Computed values

| crystal | symmetry | case | theory | remark | result | observed |
|---|---|---|---|---|---|---|
| BeCdGeO<sub>4</sub> | No. 82 | substitutional indium impurity at the germanium site (InGe), site fraction 1/5 | SevenNet-0 (machine-learned potential) | - | substitution energy E<sub>sub</sub> 2.93 eV | - |
| TiMoReS<sub>6</sub> | No. 8 | - | r2SCAN+D3(BJ) | - | density of states N(E) averaged over approximately E<sub>F</sub> ± 0.2 eV 0.172 states/eV per atom | - |
| Ta<sub>5</sub>Nb<sub>2</sub>N<sub>7</sub> | No. 187 | - | r2SCAN+SOC | - | formation enthalpy -1.33 eV/atom | - |
| CsKAgSb | No. 40 | (110) facet, 12.8 Å thick film | r2SCAN+D3(BJ) | - | ionization potential 2.71 eV | - |
| Ge<sub>2</sub>SbS<sub>3</sub> | No. 11 | - | r2SCAN+SOC | - | calculated electronic band gap 0.00 eV | - |
| SrGaBi | No. 62 | - | MACE-MPA-0 (machine-learned potential) | - | bulk elastic modulus 32 GPa | - |
| Ta4W3Mo4 | C2/m | (110) surface, 8.9 Å film | HSE | doubtful: it includes the strain energy of another functional's geometry | surface energy 3.34 J/m² | - |
| full-Heusler Co<sub>2</sub>FeSi | - | - | N12 | - | density of states N(E) averaged over approximately E<sub>F</sub> ± 0.4 eV 1.258 states/eV per atom; highest spin moment of any atom 2.614 μB | ordered moment 2.6 μB (L2_1 full Heusler, for Fe, 300 K, XMCD at L2) |